Calculated properties

Formula; Space group; System; Functional; Remark; Top optical phonon [cm-1]; experiment
monoclinic P2Se; P21/m; -; PET-OMat-S+D3(BJ) (machine-learned potential); without LO-TO splitting; 459; -
tetragonal BN2Na2Rb; I4/mmm; -; rev-vdW-DF2; without LO-TO splitting; 1631; -
triclinic C2CuN2Te2; P-1; -; rVV10; without LO-TO splitting; 2098; -
LaPt2GaGe; I4mm; -; PET-OMAD-S (machine-learned potential); without LO-TO splitting; 222; -
orthorhombic AgHS; Aem2; (100) plane strained biaxially by +1.5%; HSE06+D3; without LO-TO splitting; 2575; -
tetragonal MgPt2ScSr; I-4m2; -; PET-OMat-S (machine-learned potential); without LO-TO splitting; 291; -
rhombohedral O3ReZn; R-3; -; r2SCAN meta-GGA; without LO-TO splitting; 771; -
V4GePN2; P-6m2; -; HSE06 hybrid DFT; without LO-TO splitting; 602; -
tetragonal RuSi3Sr; I4mm; -; PET-OMat-S (machine-learned potential); without LO-TO splitting; 353; -
orthorhombic Br4Cu2KNa; I222; -; r2SCAN meta-GGA; without LO-TO splitting; 297; -
InGa3As2SbP; Pm; -; DFT (PBEsol); without LO-TO splitting; 317; -
BaNa2HfSe3S; Cm; -; MACE-MPA-0 (machine-learned potential); without LO-TO splitting; 344; -
rhombohedral S2Se2Sn7Te3; R-3m; -; DFT (PBEsol); without LO-TO splitting; 211; -
trigonal Pb5Se6Sn; P-3m1; -; DFT (PBEsol); without LO-TO splitting; 152; -
GaAlAsSb; P3m1; at 8 GPa; DFT (PBEsol); without LO-TO splitting; 376; -
cubic HfPtSi; F-43m; under 2.5 GPa; DFT (PBEsol); without LO-TO splitting; 271; -
rhombohedral Cd4MgS5; R3m; -; r2SCAN meta-GGA; without LO-TO splitting; 372; -
tetragonal AuCu2La; P4/mmm; -; HSE06 hybrid DFT; without LO-TO splitting; 139; -
trigonal CInNSi; P3m1; -; PET-OMat-S (machine-learned potential); without LO-TO splitting; 796; -
Ag2AuGaF6; C2/m; -; DFT (PBEsol); without LO-TO splitting; 541; -
Cd2AsI; I-42d; -; HSE06 hybrid DFT; without LO-TO splitting; 245; -
orthorhombic AsGaIn4P4; Imm2; lattice parameters set to In4GaP4Sb values; PET-MAD-S 1.6 (machine-learned potential); without LO-TO splitting; 334; -
orthorhombic In5Sb3Te3; Pmm2; -; PET-OMat-S (machine-learned potential); without LO-TO splitting; 175; -
α-cristobalite silicon(IV) oxide; -; -; DFT (PBEsol); without LO-TO splitting; 1185; highest zone-centre phonon = 1196 cm⁻¹ (powder, infrared spectroscopy)